Computed values

DFT-PBEsol run on O2 Zr1 in C2/m finished: a-axis lattice constant = 13.22 Å, unit-cell edge length b = 3.976 Å, c = 7.030 Å
DFT-PBEsol run on tetragonal BaTiO3 in P4mm finished: a-axis lattice constant = 3.967 Å, crystal density = 6.045 g/cm³, mean nearest-neighbour distance = 2.089 Å, mean Ba–neighbor distance (8 nearest neighbors) = 2.798 Å [lab value: a = 4, c = 4.03 Å (tetragonal perovskite (E2_1)), density 6.1 g/cm³ (filler, printed as specific gravity)]
DFT-PBE run on GeSi3O8 in Immm, Sb substituting for Ge, 1 in 4 finished: a-axis lattice constant = 5.562 Å, unit-cell edge length b = 6.077 Å, c = 6.189 Å, mean dopant–neighbour distance over the 6 closest atoms = 2.051 Å, change in average atomic volume = 3.054 %
DFT-r2SCAN run on Ni1 Pt3 Si4 in P2₁/m finished: a-axis lattice constant = 5.480 Å, unit-cell edge length b = 3.533 Å, c = 11.81 Å, crystal density = 10.98 g/cm³, mean nearest-neighbour distance = 2.363 Å, interaxial angle β in the conventional cell = 90.22 °
DFT-PBEsol run on WRuP2 in Pmn21 finished: a-axis lattice constant = 3.037 Å, unit-cell edge length b = 5.799 Å, c = 6.219 Å, crystal density = 10.52 g/cm³, mean nearest-neighbour distance = 2.429 Å, smallest interatomic separation = 2.420 Å
DFT-PBE run on Al1 In1 P1 Sb1 in R3m finished: a-axis lattice constant = 4.314 Å, c = 21.00 Å, crystal density = 4.334 g/cm³, mean nearest-neighbour distance = 2.510 Å, mean P–neighbor distance (4 nearest neighbors) = 2.562 Å
DFT-PBE run on Ag3 In1, (111) surface slab, about 10 Å thick finished: a-axis lattice constant = 5.990 Å, mean nearest-neighbour distance = 2.967 Å, z_max − z_min of the atomic positions = 7.891 Å
DFT (LDA) run on Cd2ZnSTe2 in Imm2 finished: a-axis lattice constant = 4.239 Å, unit-cell edge length b = 4.302 Å, c = 18.16 Å, crystal density = 5.791 g/cm³, mean nearest-neighbour distance = 2.565 Å, mean S–neighbor distance (4 nearest neighbors) = 2.465 Å
DFT-PBEsol run on C2 Nb1 Ta1 in P4/mmm, boron substituting for carbon (next to 4 Nb and 2 Ta), 1 in 16 finished: a-axis lattice constant = 3.148 Å, c = 4.456 Å, mean dopant–neighbour distance over the 6 closest atoms = 2.244 Å, change in average atomic volume = 0.520 %
DFT-PBEsol run on Ge1 Si3 in Pm finished: a-axis lattice constant = 6.736 Å, unit-cell edge length b = 3.890 Å, c = 9.508 Å
DFT-PBE run on Al2 Ga1 In1 N4 in I4̄ finished: a-axis lattice constant = 4.606 Å, c = 9.126 Å
DFT-PBEsol run on VZn3 in Pm-3m finished: a-axis lattice constant = 3.766 Å [lab value: a = 3.848 Å (diffraction)]
DFT-r2SCAN run on antiperovskite Sc₃AlC finished: a-axis lattice constant = 4.510 Å, crystal density = 3.148 g/cm³, mean nearest-neighbour distance = 2.442 Å, mean Sc–neighbor distance (2 nearest neighbors) = 2.255 Å [lab value: a = 4.48 Å (powder)]
DFT-r2SCAN run on Br1 O1 Ti1, two-dimensional (2D) nanosheet finished: a-axis lattice constant = 3.377 Å, unit-cell edge length b = 4.023 Å, z_max − z_min of the atomic positions = 5.184 Å
DFT-r2SCAN run on Pt1 S2 Se2 Zr1, two-dimensional (2D) nanosheet finished: a-axis lattice constant = 3.675 Å, unit-cell edge length b = 6.104 Å, z_max − z_min of the atomic positions = 3.187 Å
DFT-PBEsol run on MgZn2O3 in P3m1 finished: a-axis lattice constant = 3.252 Å, c = 15.47 Å
DFT-PBE run on Al4 Co1 Rh1 Ru2 in P4/mmm, molybdenum substituting for ruthenium, 12.5% Mo finished: a-axis lattice constant = 5.941 Å, c = 2.997 Å, mean dopant–neighbour distance over the 8 closest atoms = 2.657 Å, change in average atomic volume = 1.136 %
DFT-PBEsol run on Cu, substitutional manganese, 1 in 27 finished: a-axis lattice constant = 3.581 Å, mean dopant–neighbour distance over the 12 closest atoms = 2.541 Å, change in average atomic volume = 0.821 %
r2SCAN+D3(BJ) run on Mo1 Re1 S6 W1 in Cm finished: a-axis lattice constant = 16.65 Å, unit-cell edge length b = 3.159 Å, c = 6.376 Å, crystal density = 6.804 g/cm³, mean nearest-neighbour distance = 2.382 Å, interaxial angle β in the conventional cell = 106.7 °
DFT-PBEsol run on Ag3 Ni2, (100) surface slab, about 8 Å thick finished: a-axis lattice constant = 2.748 Å, unit-cell edge length b = 6.763 Å, mean nearest-neighbour distance = 2.571 Å, z_max − z_min of the atomic positions = 6.290 Å
DFT-PBE run on S4 Se2 Sn3, zirconium substituting for tin (site 1 of 2) in a sheet, 1 in 12 finished: a-axis lattice constant = 6.505 Å, unit-cell edge length b = 11.28 Å, z_max − z_min of the atomic positions = 3.287 Å, mean dopant–neighbour distance over the 6 closest atoms = 2.650 Å, areal strain based on area per atom = 0.114 %
DFT-PBE run on Pt1 S1 Te1, two-dimensional (2D) nanosheet finished: a-axis lattice constant = 3.808 Å, mean nearest-neighbour distance = 2.543 Å, z_max − z_min of the atomic positions = 2.632 Å, mean Te–neighbor distance (3 nearest neighbors) = 2.632 Å
DFT-PBE run on C5 Si4 Sn1 in P3m1, niobium substituting for tin, 1 in 4 finished: a-axis lattice constant = 3.165 Å, c = 13.26 Å, mean dopant–neighbour distance over the 4 closest atoms = 2.055 Å, change in average atomic volume = -0.991 %
DFT-PBE run on Mo1 N2 Si1 Ta2 in Amm2 finished: a-axis lattice constant = 2.877 Å, unit-cell edge length b = 9.622 Å, c = 5.822 Å, crystal density = 10.59 g/cm³, mean nearest-neighbour distance = 2.133 Å, mean Si–neighbor distance (5 nearest neighbors) = 2.641 Å